DFT results

According to GGA-PBEsol, Ge2Sn5C (space group Pm, No. 6) has a density of states within about 0.2 eV of the Fermi energy of 0.246 states/eV per atom.
At the SCAN level, ZrNbN2 (space group Imma, No. 74) (remark: doubtful: it includes the strain energy of another functional's geometry) shows a formation energy from the elements of -1.5 eV atom⁻¹.
According to vdW-DF-cx, B11 TiCu has an atomic volume of 14 Å3/atom. As measured, it has a volume of 14.22 Å³/atom (diffraction).
At the rev-vdW-DF2 level, GeSb2S2Te2 (space group R3m) (+1% biaxial strain in the (0001) plane) shows a ΔE vs. the undeformed cell of 1.378 meV/atom and an average in-plane normal stress (+ tensile, − compressive) of 0.829 GPa.
At the GGA-PBEsol level, an ultrathin sheet of InSbS3 shows an ionisation energy of 6.0 eV.
According to GGA-PBE, Ge5C7 (space group P3m1) (-3% biaxial strain in the (0001) plane) has a density of states within about 0.4 eV of the Fermi energy of 0.140 states/eV per atom.
According to GGA-PBE, Rb4P3Br3 (space group Cm, No. 8) has a crystal density of 2.388 g/cm3, an avg. NN distance rNN of 2.925 Å, an a of 11.89 Å, a cell parameter along the b axis of 8.418 Å, a cell parameter along the c axis of 9.892 Å and a conventional unit-cell parameter β of 108.6 °.
According to r2SCAN+D3(BJ), ordered In0.5Ga0.5S (space group P63mc, No. 186) has a calculated band gap Eg of 1.4 eV.
According to GFN1-xTB (tight binding), rock salt titanium nitride (space group Fm-3m, No. 225) (ε_[111] = +0.75%, uniaxial) has a ΔE vs. the undeformed cell of 0.571 meV/atom and a σ (uniaxial, tension positive) of 2.009 GPa.
At the PBE+D3 level, Sb2Te3 (space group R-3m) (+4.5% uniaxial strain along [11-20]) (remark: without LO-TO splitting) shows a maximum zone-center phonon frequency (no LO-TO splitting) of 162 cm^-1. Experimentally, unstrained Sb2Te3 (rhombohedral layered tetradymite type, R-3m) has a highest zone-centre phonon of 165.3 cm⁻¹ (single crystal, 300 K, Raman spectroscopy).
At the r²SCAN level, sulvanite copper niobium sulfide (space group P-43m, No. 215) shows a formation energy from the elements of -0.7 eV atom⁻¹.
At the GGA-PBEsol level, ordered SrHf0.5Zr0.5O3 (space group C2/m, No. 12) shows a total-energy difference E − E_Pmna of -0.210 meV/atom.
At the MACE-MPA-0 (machine-learned potential) level, Ta2MoCo9 (space group R3m, No. 160) ((0001) plane strained biaxially by +0.8%) shows an atomic volume of 12 Å3/atom.
At the PET-OMat-S (machine-learned potential) level, Sn2Pb3Si3 (space group Cm, No. 8) (remark: without LO-TO splitting) shows a maximum zone-center phonon frequency (no LO-TO splitting) of 378 cm^-1.
At the RPBE level, an ultrathin sheet of Sc2Sb4Te9 shows a calculated band gap Eg of 0.8 eV.
At the PBE+D3 level, zinc silicon nitride (space group P-6m2, No. 187) (remark: doubtful: it includes the strain energy of another functional's geometry) shows a formation energy from the elements of 0.4 eV atom⁻¹.
According to GGA-PBEsol, ordered W0.4Mo0.6 (space group Fmmm, No. 69) has an atomic volume of 16 Å3/atom.
According to GGA-PBE, nickel monosilicide (space group Pmmn, No. 59) (at 12 GPa) (remark: without LO-TO splitting) has a maximum zone-center phonon frequency (no LO-TO splitting) of 437 cm^-1. Experimentally, NiSi (Pnma) has a highest zone-centre phonon of 398 cm⁻¹ (film, Raman scattering at room temperature).
According to MACE-MPA-0 (machine-learned potential), ordered CrSe0.5Te0.5 (space group Amm2, No. 38) has an atomic volume of 21 Å3/atom.
At the GGA-PBEsol level, ordered Sn0.25Si0.75O2 (space group C2/m, No. 12) (at 3 GPa) shows a largest Sn–ligand distance in the first coordination shell of 2.029 Å and a ΔV/V of -1.119 %.
At the PBE+D3(BJ) level, hafnium tetrafluoride (space group P2/c, No. 13) shows a crystal density of 6.783 g/cm3, an avg. NN distance rNN of 2.121 Å, an a of 5.551 Å, a cell parameter along the b axis of 4.973 Å, a cell parameter along the c axis of 4.983 Å and a d_avg (F site to first-shell neighbours) of 2.124 Å. When HfF4 (monoclinic, C2/c) is measured, the density is 7.13 g/cm³.
According to LAK, In2GaP2Sb (space group P3m1, No. 156) (remark: doubtful: it includes the strain energy of another functional's geometry) has a formation energy from the elements of -0.3 eV atom⁻¹.
At the GGA-PBE level, ordered Mg0.25Cd0.25Zn0.5Te (space group Pm, No. 6) shows a hole eff. mass (directional harmonic avg.) of 0.267 m_0.
According to r2SCAN+rVV10, BaSrTi2O6 (space group P4/mmm) has a calculated minimum direct band gap of 2.308 eV. As measured, BaSrTi2O6 (alloy, Pm-3m) has a smallest direct gap of 3.96 eV (film, optical transmittance).
At the GGA-PBE level, LuAg2GaO4 (space group C2/m, No. 12) shows an average electron effective mass of 0.33 m_0.
At the MACE-MPA-0 (machine-learned potential) level, Hf5N5O2 (space group C2/m) (-1.5% uniaxial strain along [010]) shows a ΔE vs. the undeformed cell of 3.421 meV/atom and a σ (uniaxial, tension positive) of -6.356 GPa.
According to HSE, Ti3SiO8 (space group Cmmm) has a calculated band gap Eg of 3.2 eV.
At the MACE-MPA-0 (machine-learned potential) level, molybdenum diphosphide (space group C2/m, No. 12) (uniaxially strained by +2% along [010], zero transverse strain) shows a ΔE vs. the undeformed cell of 4.987 meV/atom and a σ (uniaxial, tension positive) of 5.322 GPa.
At the GGA-PBEsol level, lanthanum ferrite (space group Imma, No. 74) shows a density of states within about 0.4 eV of the Fermi energy of 0.489 states/eV per atom, a spin polarization P close to the Fermi level of -62.59 % and a maximum site-projected spin moment of 2.558 μ_B. Experimentally, LaFeO3 (orthorhombic perovskite, Pnma) has an ordered moment of 4.6 μB (for Fe).
At the MACE-MPA-0+D3(BJ) (machine-learned potential) level, GeSi5N8 (space group Pm) (-3.6% biaxial strain in the (001) plane, other dimensions held) shows a ΔE vs. the undeformed cell of 52.28 meV/atom and an average in-plane normal stress (+ tensile, − compressive) of -23.17 GPa.
At the MACE-MPA-0 (machine-learned potential) level, HfTaN (space group Pmn21, No. 31) (Pmn21 ordered phase, 42% dissimilar pairs) shows a polycrystalline shear modulus in the Voigt-Reuss-Hill approximation of 96.70 GPa, an E_Hill of 253.5 GPa, a maximum zone-centre phonon frequency ω_max of the modelled cell of 513.2 cm^-1, a relative energy taking the Pm atomic ordering with 50% unlike-species pairs as zero of -7.877 meV/atom, an isotropic Poisson ratio (VRH) of 0.311 and an isotropic aggregate VP of 4.960 km/s.
According to GGA-PBEsol, Sr2HfMnO6 (space group P4/mmm) (remark: not the ground state) has an a of 3.988 Å, a cell parameter along the c axis of 7.795 Å, a crystal density of 6.758 g/cm3, an avg. NN distance rNN of 2.087 Å, a shortest Mn–X distance (X in the first shell) of 1.834 Å and a largest Mn–ligand distance in the first coordination shell of 1.994 Å.